First-principles data

crystal	space group	case	expt.	functional	computed minimum direct energy gap [eV]
WMoS$_2$Se$_2$	#6	-	WMoS2Se2 (alloy, P63/mmc): optical gap = 1.74 eV (nanostructure, UV-Vis absorbance)	DFT (r2SCAN)	1.547
Cs$_2$O (caesium oxide)	#166	-	smallest direct gap = 2.2 eV (powder, 4.2 K, optical absorption)	HSE06@PBE	2.329
YTeCl	#186	(11-20) facet, 8.5 Å film	-	DFT (r2SCAN)	2.278
BiSbSeTe2	C2/m	sheet, 1 layer	-	hybrid DFT (HSE06)	1.378